First-principles data

cubic WRhCoCu (space group F-43m) by DFT (PBEsol) → lowest optical phonon at the zone centre (negative if imaginary) 154.5 cm⁻¹
hexagonal La5ZnPb3 (space group P63/mcm), (0001)-plane biaxial strain: +0.8% by DFT (PBEsol) → volume 31.0 Å³/atom
cubic SrCaRuH6 (space group F-43m) by DFT (r2SCAN) (remark: doubtful) → hole mass (harmonic mean over directions) 9.036 m_e
monoclinic copper germanium sulphide (space group Cc) by DFT (PBEsol) (remark: doubtful: it relaxed to a cell whose proportions differ from the given one's by over 8%) → formation energy -0.37 eV/atom [expt.: formation enthalpy -213.7 kJ/mol (298 K, EMF with Cu4RbCl3I2 solid electrolyte)]
rhombohedral Sn2Si7C (space group R3m) by DFT (r2SCAN) → formation energy 0.23 eV/atom
rhombohedral Ge6SnSe8 (space group R-3) by rev-vdW-DF2 (remark: doubtful: the gap is so narrow that the bands may be inverted) → electron effective mass 0.79 m_e
Ag4MoTe4 (space group I-42m) by PET-OMat-S (machine-learned potential) → shear modulus (Hill average) 8.84 GPa, Young's modulus (Hill average) 24.34 GPa, elastic constant C11 41.33 GPa, elastic constant C12 27.99 GPa, elastic constant C13 28.62 GPa, elastic constant C33 42.62 GPa
monoclinic Si2CGe (space group Cm), (001)-plane biaxial strain: +0.75% by DFT (r2SCAN) → longest distance from Si to its first shell of neighbours 2.327 Å, strain normal to the (001) plane -0.383 %